TeSe [C2] was studied in PET-OMAD-S (machine-learned potential), where its S-wave velocity of the polycrystalline material equals 1.983 km s⁻¹ and its ΘD (elastic) equals 214.6 K. Within r2SCAN meta-GGA, Ca₄Pd₄MgZn [C2/m] is found to have a formation enthalpy of -0.68 eV atom⁻¹. Au₈SF₆ [R3̄] was studied in r2SCAN meta-GGA, where its calculated density equals 11.74 g/cc, its average nearest-neighbour interatomic distance equals 2.164 Å, its lattice parameter a equals 9.261 Å and its mean first-shell distance at the Au site equals 2.275 Å. HgSnZn₂Te₄ [C2/m] was studied in HSE06 hybrid DFT (remark: without LO-TO splitting), where its highest optical phonon frequency at Γ equals 145 cm⁻¹. cubic ZrN was studied in AM05, where its near-Fermi-level density of states (DOS, window half-width ≈ 0.2 eV) equals 0.326 states/eV per atom, its mean magnitude of the group velocity on the Fermi surface equals 10.34 10⁵ m/s, its ħω_p (directional average) equals 8.925 eV and its ⟨ρλ⟩ (orientational average) equals 6.595 10⁻¹⁶ Ω m². When ZrN (Fm-3m) is measured, the plasma energy is 8.08 eV (film, Drude-Lorentz fit to a published dielectric function). MnS2 [P-3m1] was studied in r2SCAN+rVV10, where its maximum local spin moment equals 3.111 μ_B. As measured, MnS2 (pyrite, Pa-3) has an ordered moment of 5 μB (for Mn). Within HSE12, Nb2Pt [I4/mcm] (on the lattice of Nb2Co) is found to have a theoretical bandgap of 0.00 eV. Experiment gives unstrained Nb2Pt (P42/mnm) a band gap of 0 eV (a metal, no gap). alpha-PbBiVO₅ (pressure: 7.5 GPa) was studied in CHGNet 0.3.0 (machine-learned potential), where its volume equals 14.3 Å3/atom.